First-principles data

With PBE, we obtain for hexagonal Na2LiAs in P6_3/mmc a ρ of 2.41 g/cm3, an E_compound − E_competing phases of 5 meV/atom and an E_coh per atom of 2.20 eV/atom. Calculations on tetragonal BaZn2Al2 in I4/mmm with r²SCAN yield a shear modulus of 38.6 GPa and a Young's modulus of 93 GPa. Calculations on Cu2SiS3 in Imm2 with HSE06 with spin-orbit coupling yield a computed VBM–CBM gap of 1.15 eV. Measurements on Cu2SiS3 (Cc) find a band gap of 2.56 eV (powder). Calculations on LaRh2Zn in Cmcm with r²SCAN yield an average volume per atom of 18.4 Å3/atom. With r2SCAN+U, we obtain for trigonal Ba3Fe4WO12 in P312 an average volume per atom of 17.7 Å3/atom. With PBE, we obtain for TiPt2 in P6422 a ρ of 15.39 g/cm3, an E_compound − E_competing phases of 69 meV/atom, an E_coh per atom of 6.30 eV/atom and a total DOS at the Fermi energy of 0.99 per eV per atom. Calculations on tetragonal TiTaNb in I4mm with r²SCAN yield a ρ of 10.06 g/cm3, an E_coh per atom of 6.28 eV/atom and a total DOS at the Fermi energy of 1.90 per eV per atom. Calculations on orthorhombic BaSrLu2O5 in Cmcm with r²SCAN yield an E_f of -3.40 eV/atom. Calculations on monoclinic Na(HF)2F·H2O in Cc with r2SCAN+rVV10 yield a computed energy gap of a single layer in vacuum of 7.16 eV. Calculations on trigonal LiIn2S3 in P3m1 with a learned potential, which relaxed it where DFT didn't yield a MLFF-relaxed volume of 22.62 Å3/atom, an E_form (relaxed and evaluated with an ML potential) of -0.911 eV/atom and an energy above hull after MLIP-only relaxation of 81 meV/atom. Calculations on AuBr in P42/ncm with rev-vdW-DF2 yield a ρ of 8.30 g/cm3 and an E_compound − E_competing phases of 15 meV/atom. In the lab, AuBr (phase not stated) shows a density of 7.9 g/cm³. Calculations on monoclinic TlAlTe2 in P2_1/c with r2SCAN+rVV10 yield a net magnetization of 0.00 μB per atom.